1. C18H8B2N4O4 (space group P-1), at 1 GPa: rVV10 (remark: doubtful) hole effective mass (harmonic mean over directions) 0.999 mₑ
2. anti-CdCl2-type cesium monoxide (space group R-3m), +3% biaxial strain in the (0001) plane: DFT (PBEsol) lowest zone-center optical phonon frequency (negative if imaginary) 51.34 cm^-1, average high-frequency dielectric constant 4.512, mean long-wavelength refractive index 2.124
3. Ni5Mn4 (space group I4/mmm): MEAM (force field) (remark: not the ground state) lowest zone-center optical phonon frequency (negative if imaginary) 149.9 cm^-1
4. AuAgK2Te2 (space group C2/m): DFT (PBEsol) enthalpy of formation -0.54 eV atom⁻¹
5. Gd3CdO (space group R-3m), -2% uniaxial strain along [0001]: CHGNet 0.3.0 (machine-learned potential) strain energy 1.717 meV atom⁻¹, longitudinal stress in uniaxial tension (+) or compression (−) -1.037 GPa
6. Al2K2S3Te (space group C2): DFT (PBEsol) isotropic shear modulus μ (Hill approximation) 11.17 GPa, VRH-averaged elastic modulus E 29.65 GPa, Poisson's ratio (Hill) 0.328, aggregate compressional wave velocity V_P 4.026 km/s, shear sound speed (polycrystalline) 2.039 km/s
7. Ti2ZrHfO8 (space group P-42m): WC calculated minimum direct band gap 2.425 eV
8. RbBe4As2P (space group C2/m): HSE06 hybrid DFT calculated band-gap energy 0.65 eV
9. Hf6Co4Cu5Au (space group Amm2), -2.4% uniaxial strain along [001]: CHGNet 0.3.0 (machine-learned potential) strain energy 1.862 meV atom⁻¹, longitudinal stress in uniaxial tension (+) or compression (−) -1.534 GPa
10. AlTa12Si5C6 (space group P-62m): PET-OMAD-S (machine-learned potential) (remark: without LO-TO splitting) ω_max(Γ) 671 cm^-1
11. CaTiO3 (space group P4/mbm): HSE06 hybrid DFT calculated band-gap energy 3.42 eV [expt.: CaTiO3 (Pnma): band gap 3.4 eV (ceramic, approximate)]
12. PbCu2BeSe4 (space group I-42m): PET-OMAD-S (machine-learned potential) (remark: without LO-TO splitting) ω_max(Γ) 509 cm^-1
13. PtSnS4 (space group I41md): DFT (PBEsol) lowest zone-center optical phonon frequency (negative if imaginary) -128.7 cm^-1
14. W2SrO6 (space group P-31m): r2SCAN meta-GGA V/N 14.3 Å³ per atom
15. Al4CuAg2 (space group R3m), -2% biaxial strain in the (0001) plane: r2SCAN meta-GGA strain along the (0001) plane normal 1.518 %
16. Hg3BeS4 (space group P-43m), at 1 GPa: PET-OMat-S (machine-learned potential) V/N 22.8 Å³ per atom
17. PtFe7 (space group Pmmm): HSE06 hybrid DFT K_0 155 GPa
18. TiCdBaSe4 (space group P21/m), -1% biaxial strain in the (100) plane: MACE-MPA-0 (machine-learned potential) (remark: doubtful: it relaxed to a cell whose proportions differ from the given one's by over 8%) strain energy 0.423 meV atom⁻¹, average in-plane normal stress (+ tensile, − compressive) -0.214 GPa
19. Al4CoZnO8 (space group F-43m): DFT (PBEsol) K_0 204 GPa
20. CoRu3Hf4 (space group Pmmm), -0.5% biaxial strain in the (001) plane: DFT (PBEsol) density of states within about 0.2 eV of the Fermi energy 0.530 states/eV per atom, DOS spin polarization near E_F 23.64 %, max. atomic spin moment m_s 0.594 Bohr magnetons, strain energy 0.888 meV atom⁻¹, average in-plane normal stress (+ tensile, − compressive) -1.711 GPa
21. WZr2Hf3N6 (space group P3m1): PET-OMAD-S (machine-learned potential) K_0 257 GPa
22. Cu5Co9 (space group Amm2): DFT (PBEsol) calculated band-gap energy 0.00 eV
23. delafossite CuScO2 (space group R-3m): SevenNet-0 (machine-learned potential) V/N 13.0 Å³ per atom [expt.: volume 12.75 Å³/atom (diffraction)]
24. Co2Fe3Rh2Ir (space group Fmmm): DFT (PBEsol) density of states within about 0.2 eV of the Fermi energy 1.347 states/eV per atom, DOS spin polarization near E_F 7.74 %, max. atomic spin moment m_s 2.669 Bohr magnetons